Simulation summary

[r²SCAN+rVV10] CdGaSnSb3 (Imm2): K_0 = 47 GPa
[r2SCAN meta-GGA] NaErTi2O6 (Pmc2_1): K_0 = 165 GPa
[r2SCAN meta-GGA] NaSrP (P-62m): K_0 = 41 GPa
[r2SCAN meta-GGA] MnPt2Al4 (P4/mmm): K_0 = 150 GPa
[r²SCAN+rVV10] Sr3Sc2O6 (R-3c): K_0 = 112 GPa
[r2SCAN meta-GGA] YCoAl2 (Cmcm): K_0 = 95 GPa
[r²SCAN+D4] HfNCl (R-3m): K_0 = 51 GPa
[r²SCAN+U] CoTcAs2O6 (C2/c): K_0 = 56 GPa
[r2SCAN meta-GGA] olivine dicobalt silicate: K_0 = 152 GPa; vs measured: bulk modulus 148 GPa (olivine, single crystal, 298 K, adiabatic)
[r²SCAN+rVV10] Cu2PSe3 (Pnnm): K_0 = 48 GPa
[r2SCAN meta-GGA] IrSi2 (Fm-3m): K_0 = 201 GPa
[r²SCAN+rVV10] strontium zincate (Pnma): K_0 = 106 GPa
[DFT (PBEsol)] B1 lanthanum monobismuthide: K_0 = 53 GPa; vs measured: bulk modulus 52 GPa (rock salt (B1), powder, high-pressure synchrotron XRD)
[r2SCAN meta-GGA] CuMnO2 (C2/m): K_0 = 129 GPa; vs measured: bulk modulus 116 GPa (monoclinic distorted delafossite, powder, synchrotron XRD in diamond anvil cell)
[r2SCAN meta-GGA] Mn8Si2B3 (Pmmn): K_0 = 153 GPa
[r²SCAN+rVV10] CO (Pnma): K_0 = 4 GPa; vs measured: CO (P63/mmc): bulk modulus 1.338 GPa (single crystal, 67.6 K, adiabatic)